CdGa2O4 (Fd-3m), on the lattice of ZnGa2O4 by PET-OMat-S (machine-learned potential) (remark: without LO-TO splitting) => highest zone-center phonon frequency 766 cm-1
GeSnS3Te (P3m1) by TM => density of states within about 0.2 eV of the Fermi level 0.282 states/eV per atom
CdZn<sub>2</sub>O<sub>3</sub> (P31m) by SOGGA => formation energy -1.25 eV/atom
GeBi<sub>2</sub>SeTe<sub>3</sub> (R3m), +2.4% biaxial strain parallel to (11-20) by HISS => computed smallest direct gap 0.362 eV
RuRh7 (Fm-3m) by GGA-PBEsol => volume 13.5 Å³/atom
anatase (titania), uniaxial [110] strain of +1% by Buckingham (force field) => volume 11.4 Å³/atom; vs measured: unstrained TiO2 (I41/amd): volume 12.01 Å³/atom (diffraction)
MgPbSeS (I4<sub>1</sub>md) by GGA-PBEsol => lowest optical phonon at the zone centre (negative if imaginary) -103.9 cm⁻¹
ordered AgAl<sub>0.5</sub>In<sub>0.5</sub>Se<sub>0.5</sub>S<sub>1.5</sub> (P1) by r²SCAN => hole mass (harmonic mean over directions) 0.614 m_e, highest zone-centre vibration of the computed cell 425.9 cm⁻¹, energy of mixing from Ag2In2SeS3 and Ag2Al2SeS3 in the C2 structure 0.951 meV/atom
Ti2CuAl3 (R-3m), +1.5% biaxial strain in the (11-20) plane by r²SCAN => net magnetic moment 0.31 μB/atom
CrGa<sub>2</sub>Se<sub>4</sub> (P-3m1) by r2SCAN+rVV10 => density 5.122 g/cm³, mean distance to the nearest neighbour 2.433 Å, lattice constant a 3.850 Å, lattice constant c 12.81 Å, mean distance from the Se site to its first shell of neighbours 2.512 Å
orthorhombic lanthanum yttrium oxide (Pnma), +2.4% biaxial strain parallel to (001) by DD-r2SCANH => computed band gap 7.31 eV
Y3PdAl3Si2 (P-62m) by r2SCAN+SOC => density of states within about 0.2 eV of the Fermi level 0.372 states/eV per atom
ordered Fe<sub>3</sub>Sn<sub>0.5</sub>Ge<sub>0.5</sub> (P4/mmm) by PET-OMat-S (machine-learned potential) => shear modulus (Hill average) 59.87 GPa, Young's modulus (Hill average) 153.1 GPa, elastic constant C11 156.5 GPa, elastic constant C12 84.36 GPa, elastic constant C13 99.27 GPa, elastic constant C33 158.4 GPa
GeClBr (C2/m) by r2SCAN+rVV10 => lattice constant a 12.18 Å, lattice constant b 3.904 Å, lattice constant c 7.424 Å, density 3.595 g/cm³, mean distance to the nearest neighbour 2.461 Å, β of the conventional cell 100.2 °
HfIrCu (Cmcm), -2.25% biaxial strain in the (010) plane, other dimensions held by r²SCAN => density of states within about 0.2 eV of the Fermi level 0.509 states/eV per atom, energy relative to the unstrained cell 24.49 meV/atom, mean in-plane stress, positive in tension -11.54 GPa
AlB<sub>2</sub>N<sub>3</sub> (Cm), uniaxially strained by -3% along [100], zero transverse strain by PBE0 => computed band gap 4.67 eV